Calculated properties

Task: estimate the PBE0 result for Li2MgSnSe3S (Pc) (remark: doubtful: it includes the strain energy of another functional's geometry).
Answer: Li2MgSnS4–Li2MgSnSe4 mixing energy (Pc endmembers as reference) -1.585 meV/atom

Q: What does PBEsol give for a (100) film of Co3W (t_film ≈ 8 Å, surface ∥ parent {0001}_hex)?
A: The vacuum work function is 5.17 eV.

Q: What does PBEsol give for a (1 1 0) slab of Cu3Ag2 (P4/nmm, tetragonal) (slab thickness = 8.1 Å)?
A: The vacuum work function is 4.67 eV.

Q: What does HSE06 give for MnSr2S2F2 (P-4m2, tetragonal)?
A: The calculated widest DOS gap near the Fermi level E_F is 3.730 eV, the calculated electronic gap between occupied and empty levels is 3.730 eV and the maximum spin magnetic moment on a single atom is 4.253 μB.

In experiments on SnI2O6F2 (P21), the band gap is 4.08 eV.
Q: What does vdW-DF-cx give for SnI2O6F2 (P21, monoclinic)?
A: The calculated widest DOS gap near the Fermi level E_F is 3.274 eV and the calculated electronic gap between occupied and empty levels is 3.274 eV.

Task: estimate the PBEsol result for Ni3Co4 (Immm, orthorhombic).
Answer: bulk modulus B 237 GPa

Task: estimate the HSE06 result for a (0 1 0) slab of CuNi3 (C2/m, monoclinic) (slab thickness = 4.9 Å) (remark: doubtful: the run may have ended in a false, metastable or unconverged electronic or spin state).
Answer: magnetic moment 0.69 Bohr magnetons per atom

Task: estimate the PBEsol result for Vac_{Ge}^{0} (6-fold site) in ZnCdGeO4 (Cm, monoclinic) (28-atom supercell, elemental reference states).
Answer: defect formation enthalpy ΔH_f 9.90 eV

Q: What does LDA give for Sb_{Mg} (site 1 of 3) in Mg3K2SiP4 (C2, monoclinic) (1 of 9 replaced) (remark: doubtful: it includes the strain energy of another functional's geometry)?
A: The substitutional energy is 3.12 eV.

Q: What does r2SCAN give for Ge_{Al} (site 2 of 3) in Al3In4P3As4 (Cm, monoclinic) (1 of 9 replaced)?
A: The a-axis lattice constant is 7.174 Å, the unit-cell parameter b is 4.140 Å, the unit-cell edge length c is 23.66 Å, the average distance from the dopant site to its 4 nearest neighbors is 2.523 Å and the relative change in volume per atom is 0.476 %.

Q: What does HSE06 give for a (1 0 0) slab of In2ScY2 (P4/mbm, tetragonal) (slab thickness = 15.6 Å) (remark: doubtful: it includes the strain energy of another functional's geometry)?
A: The E_surf is 1.42 J/m².

Task: estimate the LDA result for a sheet of Nb3TeCl7 (P-3m1, trigonal) (2L).
Answer: ionisation energy 5.48 eV

Q: What does SG4 give for As substituting for P in SrFe2P4 (I4/mmm) (1 in 16)?
A: The DOS within ~0.4 eV of E_F is 0.572 states/eV per atom.

Q: What does r2SCAN give for Vac_{La}^{0} in TaLaN2O (Pbcm, orthorhombic) (40-atom supercell, elemental reference states)?
A: The defect formation enthalpy ΔH_f is 9.95 eV.

Task: estimate the LDA result for Al2InIr3 (P4/mmm, tetragonal).
Answer: DOS within ~0.4 eV of E_F 0.252 states/eV per atom

Task: estimate the MACE-MPA-0 (machine-learned potential) result for Rh_{Ge} (site 2 of 2) in GeS2 (Fdd2, orthorhombic) (1 of 12 replaced).
Answer: substitutional energy 1.59 eV